Calculations on Sc2SbAsO6 (R3m) ((10-10)-plane biaxial strain: -1.6%) with HSE06 hybrid DFT yield a theoretical bandgap energy of 5.11 eV.

With r²SCAN+SOC, we obtain for Ga3B2Bi5 (I-4m2) a theoretical bandgap energy of 0.00 eV.

Measurements on AgInS2 (chalcopyrite, I-42d) find a band gap of 1.87 eV (300 K). With HSE06 hybrid DFT, we obtain for AgInS2 (Pmn21) (remark: doubtful) a theoretical bandgap energy of 0.21 eV.

Calculations on PbSb2SnO6 (R3) with HSE06 hybrid DFT yield a theoretical bandgap energy of 3.24 eV.

With HSE06 hybrid DFT, we obtain for cadmium tin arsenide (CdSn2As2) (R-3m) (shear strain of +3% between the [11-20] and [1-100] directions) a theoretical bandgap energy of 0.00 eV.

In the lab, unstrained Ti0.75Zr0.25 (alloy, α (hcp), P63/mmc) shows a band gap of 0 eV (a metal, no gap). Calculations on Ti3Zr (P-6m2) (on the lattice of Sc3Zr) with HSE06 hybrid DFT yield a theoretical bandgap energy of 0.00 eV.

Experiment gives unstrained RuAl2 (Fddd) a band gap of 0.3 eV (polycrystal, 95% dense, Arrhenius fit of resistivity above 500 K). Calculations on intermetallic RuAl2 (Fddd) (uniaxial strain ∥ [010]: +0.75%) with r2SCAN meta-GGA yield a theoretical bandgap energy of 0.17 eV.

With DD-r²SCANH, we obtain for Al4As3Sb (Pmm2) (-0.5% biaxial strain in the (001) plane) a theoretical bandgap energy of 1.59 eV.